GGA-PBE predicts that WGe (Pmma) (remark: doubtful) has a mean Fermi velocity of 4.034 10⁵ m/s.

GGA-PBEsol gives PbSnNCl (R3m) (remark: doubtful) a mean Fermi velocity of 4.819 10⁵ m/s.

LDA predicts that AuTlAsCl (P3m1) (remark: doubtful) has a mean Fermi velocity of 3.099 10⁵ m/s.

GGA-PBEsol gives PtNi (Pmmn) (remark: doubtful) a mean Fermi velocity of 2.538 10⁵ m/s.

LDA (VWN) predicts that Mg3Bi (Pm-3m) (lattice fixed to that of Mg3Sb) (remark: doubtful) has a mean Fermi velocity of 9.958 10⁵ m/s.

GGA-PBEsol predicts that GdScTe2 (R-3m) has a mean Fermi velocity of 3.001 10⁵ m/s and a largest spin moment on one atom of 6.676 μB.

GGA-PBE gives In (Pm-3m) (remark: doubtful) a mean Fermi velocity of 12.97 10⁵ m/s.

r²SCAN gives ordered Ta0.5Nb0.5As0.5P0.5 (Imm2) (biaxially strained by +1.5% in the (001) plane) a mean Fermi velocity of 3.558 10⁵ m/s, an energy relative to the unstrained cell of 8.174 meV/atom and a mean in-plane stress, positive in tension of 5.293 GPa.

revPBE predicts that InAl2 (I4/mmm) (at 4 GPa) has a mean Fermi velocity of 12.44 10⁵ m/s.

In experiments on unstrained Ru2FeSi (Heusler, L21/B2, Fm-3m), the ordered moment is 3.7 μB (for Fe, 4.2 K). LDA predicts that Ru2FeSi (Fm-3m) (lattice fixed to that of Ru2GeSi) has a mean Fermi velocity of 2.820 10⁵ m/s, a spin polarisation near the Fermi level of 20.51 % and a largest spin moment on one atom of 2.671 μB.

r²SCAN predicts that La3Mg (Pm-3m) has a mean Fermi velocity of 3.772 10⁵ m/s, a shear modulus (Hill average) of 19.77 GPa, a Young's modulus (Hill average) of 48.67 GPa, an elastic constant C11 of 52.24 GPa, an elastic constant C12 of 19.11 GPa and an elastic constant C44 of 22.25 GPa.

GGA-PBE predicts that europium digermanide (P6/mmm) has a mean Fermi velocity of 5.930 10⁵ m/s and a largest spin moment on one atom of 6.992 μB.

GGA-PBEsol predicts that HfN (Fm-3m) (on the lattice of NbN) (remark: doubtful) has a mean Fermi velocity of 11.83 10⁵ m/s.

Experimentally, unstrained MnTe (P63/mmc) has an ordered moment of 4.35 μB (single crystal, for Mn, single-crystal neutron diffraction at 90 K). GGA-PBEsol gives α-manganese monotelluride (-0.5% uniaxial strain parallel to [1-100]) a mean Fermi velocity of 2.999 10⁵ m/s and a largest spin moment on one atom of 3.925 μB.

LDA gives ordered Ta0.5Nb0.5P (P3m1) a mean Fermi velocity of 2.267 10⁵ m/s.

LDA gives AuGaOTe (R3m) (pressurized to 2 GPa) (remark: doubtful) a mean Fermi velocity of 8.343 10⁵ m/s.

GGA-PBEsol gives TiTaRu2 (P4/mmm) a mean Fermi velocity of 3.297 10⁵ m/s.

r²SCAN gives PtAu (P-6m2) (+2.25% biaxial strain in the (0001) plane) a mean Fermi velocity of 7.099 10⁵ m/s and a mean in-plane stress, positive in tension of 6.194 GPa.

WC gives B2 lithium auride (remark: doubtful) a mean Fermi velocity of 9.082 10⁵ m/s.

GGA-PBE gives beta-PdCu a mean Fermi velocity of 3.781 10⁵ m/s.

rev-vdW-DF2 gives TiSiSe2 (Pmm2) (remark: doubtful) a mean Fermi velocity of 3.469 10⁵ m/s.

LDA gives Pd2ScHg (Fm-3m) (remark: doubtful) a mean Fermi velocity of 5.920 10⁵ m/s.

TPSS gives TiWC (P3m1) (+2% biaxial strain in the (10-10) plane) a mean Fermi velocity of 2.236 10⁵ m/s.

r²SCAN gives NaPb3 (Pm-3m) (remark: doubtful) a mean Fermi velocity of 6.339 10⁵ m/s.

PBEsol+D3(BJ) gives Ga2NSb (P-4m2) a mean Fermi velocity of 6.372 10⁵ m/s.

GGA-PBE gives MnFe2Co (Pmmm) (-0.75% uniaxial strain along [100]) a mean Fermi velocity of 2.629 10⁵ m/s, a spin polarisation near the Fermi level of 54.42 %, a largest spin moment on one atom of 2.494 μB, an energy relative to the unstrained cell of 0.316 meV/atom and a uniaxial stress, positive in tension of -1.220 GPa.

LDA predicts that rock-salt cadmium(II) telluride (biaxially strained by -0.5% in the (001) plane) has a mean Fermi velocity of 5.714 10⁵ m/s.

r2SCAN+D3(BJ)-ATM predicts that GaSnAs2 (R-3m) (pressurized to 7.5 GPa) (remark: doubtful) has a mean Fermi velocity of 10.59 10⁵ m/s.

r²SCAN gives Heusler TiCo2Sn a mean Fermi velocity of 4.521 10⁵ m/s, a shear modulus (Hill average) of 91.70 GPa, a Young's modulus (Hill average) of 233.5 GPa, an elastic constant C11 of 259.3 GPa, an elastic constant C12 of 127.7 GPa and an elastic constant C44 of 114.5 GPa.

LDA gives AlBNSb (P3m1) (lattice fixed to that of AlBNAs) (remark: doubtful) a mean Fermi velocity of 8.932 10⁵ m/s.

LDA predicts that NaSn3 (Pm-3m) (-2.4% uniaxial strain parallel to [001]) (remark: doubtful) has a mean Fermi velocity of 7.444 10⁵ m/s and an energy relative to the unstrained cell of 1.642 meV/atom.

GGA-PBEsol predicts that CdGePBi (R3m) has a mean Fermi velocity of 8.824 10⁵ m/s.